As measured, unstrained SrTiO3 (Pm-3m) has an electronic permittivity of 6.2 (from n squared). As measured, unstrained SrTiO3 (cubic, Pm-3m) has a refractive index of 2.38 (at 656.3 nm). Within PBEsol, strontium titanate (R-3) (under biaxial strain of +3% in the (10-10) plane, other dimensions fixed) is found to have a lowest optical phonon at the zone centre (negative if imaginary) of 117.5 cm⁻¹, a mean electronic relative permittivity of 4.604 and a long-wavelength refractive index (mean over directions) of 2.146.

Within HISS, Ba2Cu2HfSe3S2 (C2/m) is found to have a volume of 24 Å³/atom.

NiYSe (Amm2) was studied in rVV10, where its energy of formation equals -1.0 eV/atom.

Sc3AlN4 (R-3m) was studied in PBEsol, where its calculated band gap equals 0.1 eV.

La3P2Se (C2/m) was studied in LDA, where its volume equals 27 Å³/atom.

Within PBEsol, YNi2Ge (P63/mmc) is found to have a phonon-limited resistivity at 300 K of 16 μΩ cm.

In2GaAlO6 (P-6m2) (under 5 GPa pressure) was studied in r²SCAN, where its change in volume equals -2.316 %.

Within HSEsol+SOC, Ti3S3Se2Te (P3m1) is found to have a calculated band gap of 0.0 eV.

La2ZnAgGe2 (P-6m2) was studied in PBEsol, where its volume equals 23 Å³/atom.

SnGe (C2/m) (at 4 GPa) was studied in PET-OMat-S (machine-learned potential), where its volume equals 28 Å³/atom.

silver lanthanum molybdate (I-4) was studied in r²SCAN, where its calculated band gap equals 2.8 eV.

GaSb3As4 (P-3m1) (at the lattice parameters of GaAl3As4) was studied in SevenNet-l3i5 (machine-learned potential) (remark: without LO-TO splitting), where its top optical phonon equals 243 cm-1.

Mo6SnPt (Pm-3) was studied in PET-OMAD-S (machine-learned potential), where its transverse speed of sound in a polycrystal equals 3.141 km/s and its elastic Debye temperature equals 417.1 K.

IrN2 (P21/c) (-1.5% uniaxial strain along [100]) was studied in PBEsol, where its lowest optical phonon at the zone centre (negative if imaginary) equals 178.3 cm⁻¹.

Measurements on unstrained ScCuO2 (3-layer polytype, R-3m) find an optical gap of 3.88 eV (powder, UV-vis absorption spectra). Within sX-LDA, delafossite ScCuO2 (R-3m) (-1.2% axial strain in the [0001] direction) is found to have a calculated smallest direct gap of 4.162 eV.

Experiment gives CuGaS2 (I-42d) a Debye temperature of 356 K (T to 0 K limit). CuGaS2 (Cc) was studied in PBEsol (remark: doubtful: it relaxed to a cell whose proportions differ from the given one's by over 8%), where its elastic Debye temperature equals 368.4 K.